Simulation summary

Calculations on L12 PtCu3 with GGA-PBE yield a bulk modulus of 169 GPa.
Calculations on an isolated sheet of PbBr2 (lead bromide) in P63mc (1L) with HSE06@PBE yield a calculated band gap of 3.66 eV. As measured, bulk PbBr2 (Pnma) has a band gap of 4.1 eV (8 K, two-photon excitation spectroscopy).